Formula & Symmetry & Case & observed & Method & Remark & Volume [A^3/atom] \\
\hline
ordered W$_{0.75}$Mo$_{0.25}$SeTe & Pm, #6 & +1.5% biaxial strain in the (001) plane & - & r2SCAN+D3(BJ) & - & 24.4 \\
VMnInF$_{6}$ & P$\bar{3}$1c, #163 & - & - & r2SCAN & - & 16.5 \\
C$_{6}$H$_{6}$BFO$_{2}$ & P2$_{1}$/c, #14 & +2% biaxial strain in the (010) plane & unstrained C6H6BFO2 (P21/c): volume = 10.13 Å³/atom (294 K, diffraction) & rVV10 & - & 9.7 \\
FeCaRbCsH$_{6}$ & P3m1, #156 & - & - & PET-OMat-S (machine-learned potential) & - & 19.2 \\
Zn$_{2}$TlKP$_{2}$ & P$\bar{3}$m1, #164 & - & - & SevenNet-l3i5 (machine-learned potential) & - & 24.1 \\
Zr5S8 & R-3m & - & - & vdW-DF3-opt2 & - & 20.6 \\
HgAg$_{2}$Yb$_{3}$Ge$_{3}$ & Ima2, #46 & - & - & PBEsol & - & 20.4 \\
SnSe & R-3m & - & SnSe (Fm-3m): volume = 27.27 Å³/atom (diffraction) & rVV10 & - & 30.0 \\
Sc$_{2}$Ba$_{2}$O$_{5}$ & Pbam, #55 & at 4 GPa & - & PET-OMat-S (machine-learned potential) & - & 15.5 \\
In$_{2}$NiLu & Cmcm, #63 & - & - & PBEsol & - & 19.4 \\
CrV$_{2}$TiN$_{4}$ & Cmmm, #65 & - & - & PBEsol & doubtful & 8.7 \\
Al$_{3}$Pt$_{3}$NbTi & Pmm2, #25 & - & - & r2SCAN & - & 15.4 \\
CuCo2Al3 & I4/mmm & - & - & HISS & - & 11.5 \\
W$_{2}$SrSe$_{6}$ & C2/m, #12 & - & - & PET-MAD-S 1.6 (machine-learned potential) & - & 27.0 \\
Sc$_{4}$GeSe$_{3}$ & P2/c, #13 & - & - & r2SCAN & - & 20.7 \\
Mg2BeZn2Te5 & I-4m2 & -2.4% uniaxial strain along [110] & - & PET-OMAD-S (machine-learned potential) & - & 28.5 \\
Li$_{2}$HSbS$_{4}$ & P1, #1 & - & - & MACE-MPA-0 (machine-learned potential) & - & 22.3 \\
Ni$_{7}$Hf & P$\bar{6}$m2, #187 & - & - & LDA & doubtful & 11.0 \\
C$_{6}$H$_{5}$N$_{3}$OS & P2$_{1}$, #4 & - & volume = 10.86 Å³/atom (diffraction) & r2SCAN+D3(BJ) & - & 10.2 \\
CdCo$_{2}$RhSc$_{4}$ & R$\bar{3}$m, #166 & - & - & HSE06 & doubtful & 18.2 \\
SnVO$_{2}$ & R$\bar{3}$m, #166 & - & - & MACE-MPA-0 (machine-learned potential) & - & 14.1 \\
NiAs-type BaO & P6$_{3}$/mmc, #194 & - & - & PBEsol & - & 19.9 \\
Al$_{3}$AgMg$_{4}$ & P4/mmm, #123 & - & - & optB86b-vdW & - & 18.9 \\
W$_{5}$Ta$_{2}$ & C2/m, #12 & +1% biaxial strain in the (001) plane & - & CHGNet 0.3.0 (machine-learned potential) & - & 16.7 \\